Formula  Symmetry  System  experiment  Method  Remark  Calculated band gap [eV]
InPt2Ca2  C2/c  +1.5% biaxial strain in (100), no Poisson relaxation  -  HSE06  -  0.0
SnPt2S3Se3  P3m1  -2.4% biaxial strain in the (0001) plane  -  EV93  -  0.8
Li2Ba2SbBi  P-6m2  -  -  LDA  -  0.6
Co2CaAsP  I4mm  -  -  HISS  -  0.0
BiNa2Cs  R-3m  -  -  HSE06  -  0.4
Hf3Ge2  P4/mbm  -1.2% biaxial strain in the (001) plane  unstrained Hf3Ge2 (P4/mbm): band gap 0 eV (metallic, no gap)  HSE06  -  0.0
Al2Ba2O5  P4/mmm  at 20 GPa  -  r²SCAN  doubtful: two programs disagree under PBEsol  1.4
rutile SnO2  P42/mnm  under biaxial strain of -0.75% in the (100) plane  unstrained SnO2 (P42/mnm): band gap 3.6 eV (bulk)  r²SCAN  -  1.8
Na6Si2O7  C2/m  -  -  sX-LDA  -  3.8
InGa3Al2N6  R3  -2% biaxial strain in the (11-20) plane  -  PBEsol+D3  -  2.2
Pb5SO8  P21/c  under biaxial strain of +1% in the (001) plane  -  HSEsol+SOC  -  3.1
phi-In2Ag  -  -1.5% strain applied along the [001] axis  unstrained In2Ag (C16, I4/mcm): band gap 0 eV (a metal, no gap)  HISS  -  0.0
TaVCS2  P3m1  -  -  HSE06+D3(BJ)  -  0.0
Mo4W3  Fmm2  -  -  r²SCAN  -  0.0
RhMoNb6  Pmmm  -  -  optB88-vdW  -  0.0
LiS  P63/mmc  under biaxial strain of +4.5% in the (0001) plane  -  LDA  -  1.2
C11H8BrN3O  P-1  at 2 GPa  -  HSE06+D3  -  3.1
PtCo4Fe  P6/mmm  [0001]–[11-20] shear strain: +4.5%  -  optB88-vdW  -  0.0
calcium ferrite-type Al2CaO4  -  at 16 GPa  -  PBEsol  -  4.8
Ni4Pt3  R3  -  -  PBEsol  -  0.0
paramontroseite VO2  Pnma  -  VO2 (P21/c): band gap 0.6 eV (298 K)  LDA  -  0.0
HgScAlSe2Te2  C2  -  -  GW (G0W0 from HSE06)  -  2.0
Cs2AgCuBr6  I4/mmm  -  -  HSE06  doubtful  0.4
Zr3VSe5Te3  P3m1  at the lattice parameters of VPt3Se5Te3  -  HSE06  -  0.0
C18H16N2O4  P-1  under biaxial strain of -1% in the (100) plane  -  PBEsol0  -  4.2
BiBaO3  Pm-3m  at 16 GPa  -  MN12-SX  -  0.0
InAl2B2BiSb4  Imm2  -  -  M06-SX  -  0.0
Fe4Pt3Ag2  C2/m  -  -  HSE06  -  0.0
Hf5ZrMnMg5  Imm2  -  -  r²SCAN  -  0.0
InLaCa2S4  P2/m  under biaxial strain of -2.4% in the (001) plane  -  r2SCAN0  -  1.0
LaAu5S4  P-1  -  -  evGW0@r2SCAN  -  1.5
HgCdBeSe3  P3m1  -  -  r²SCAN  -  0.7